Simulation summary

## Al2Zr5C3 (space group R-3m)
PBEsol results
min. optical phonon freq. at Γ (imag. as negative): 61.04 cm-1

## zinc(II) selenide (space group P6_3mc), with the lattice vectors of ZnS
PBEsol results
min. optical phonon freq. at Γ (imag. as negative): 26.82 cm-1
⟨ε∞⟩: 7.133
long-wavelength index of refraction (isotropic average): 2.671
measured: unstrained ZnSe (F-43m): refractive index = 2.4 (at 2500 nm); unstrained ZnSe (phase not stated): electronic permittivity = 5.9 (optical dielectric constant)

## BiInPBr, isolated sheet, +4% in-plane biaxial strain
PBE results
min. optical phonon freq. at Γ (imag. as negative): 47.11 cm-1

## Zr2MgAs3Cl (space group P4/mmm)
MACE-MPA-0 (machine-learned potential) results
min. optical phonon freq. at Γ (imag. as negative): 17.61 cm-1

## CuLuNI (space group P3m1)
PBE results
min. optical phonon freq. at Γ (imag. as negative): 43.82 cm-1

## MgCdZnO3 (space group P3m1)
PBE+D3 results
min. optical phonon freq. at Γ (imag. as negative): 49.24 cm-1

## SnAlAu2 (space group P-6m2), ε = -2.25% along [0001], all other strain components zero
PBEsol results
min. optical phonon freq. at Γ (imag. as negative): 48.62 cm-1

## stannous oxide, isolated sheet, -1% in-plane biaxial strain
PBE results
remark: doubtful: the differences between the cells may be largely numerical noise or rounding
min. optical phonon freq. at Γ (imag. as negative): 87.70 cm-1

## zinc-blende BeSe (space group F-43m), +4.5% shear strain between [110] and [001]
PBEsol results
min. optical phonon freq. at Γ (imag. as negative): 493.3 cm-1
⟨ε∞⟩: 6.135
long-wavelength index of refraction (isotropic average): 2.477
measured: unstrained BeSe (F-43m): electronic permittivity = 6.1

## W2MoTa (space group Pmmm)
PET-MAD-S 1.6 (machine-learned potential) results
min. optical phonon freq. at Γ (imag. as negative): 121.0 cm-1

## SnMnCaO4 (space group Imma)
MACE-MPA-0 (machine-learned potential) results
min. optical phonon freq. at Γ (imag. as negative): 98.21 cm-1

## antifluorite dimagnesium plumbide, +2% [110] uniaxial strain
EAM (force field) results
min. optical phonon freq. at Γ (imag. as negative): 154.8 cm-1

## Ti2GaAl (space group Pmm2)
PET-OMat-S (machine-learned potential) results
min. optical phonon freq. at Γ (imag. as negative): 105.8 cm-1

## Sc2InAlN4 (space group P3m1)
PET-OMat-S (machine-learned potential) results
min. optical phonon freq. at Γ (imag. as negative): 84.66 cm-1

## magnesium silicon arsenide (space group P3m1)
PBE results
min. optical phonon freq. at Γ (imag. as negative): 51.71 cm-1

## anatase-type stannic oxide, with the lattice vectors of ZrO2
PBEsol results
min. optical phonon freq. at Γ (imag. as negative): 140.8 cm-1
⟨ε∞⟩: 4.404
long-wavelength index of refraction (isotropic average): 2.099
measured: unstrained SnO2 (P42/mnm): refractive index = 2 (at 589 nm); unstrained SnO2 (rutile, P42/mnm): electronic permittivity = 3.9

## In5PAs4 (space group I-4)
SevenNet-0 (machine-learned potential) results
min. optical phonon freq. at Γ (imag. as negative): 59.59 cm-1

## spinel CdY2S4 (space group Fd-3m), under 0.5 GPa
r2SCAN results
min. optical phonon freq. at Γ (imag. as negative): 59.68 cm-1
⟨ε∞⟩: 5.537
long-wavelength index of refraction (isotropic average): 2.353
double refraction (ne − no): 0.000

## Ru2NbTi (space group P4/mmm), -0.75% [110] uniaxial strain
PBEsol results
min. optical phonon freq. at Γ (imag. as negative): 141.4 cm-1

## alpha-zirconium (space group P6_3/mmc), +0.5% [0001] uniaxial strain
PET-OMAD-S (machine-learned potential) results
min. optical phonon freq. at Γ (imag. as negative): 66.41 cm-1

## layered lithium cobaltate (space group R-3m)
r2SCAN results
min. optical phonon freq. at Γ (imag. as negative): 248.1 cm-1
⟨ε∞⟩: 6.034
long-wavelength index of refraction (isotropic average): 2.457

## zinc silicon nitride (space group P3m1)
PET-OMAD-S (machine-learned potential) results
min. optical phonon freq. at Γ (imag. as negative): 173.2 cm-1

## Ga3InMg2O8 (space group R-3m)
MACE-MPA-0 (machine-learned potential) results
min. optical phonon freq. at Γ (imag. as negative): 100.7 cm-1

## SiGe (space group P-3m1), (11-20)-plane biaxial strain: +1.6%
BLYP results
min. optical phonon freq. at Γ (imag. as negative): 88.04 cm-1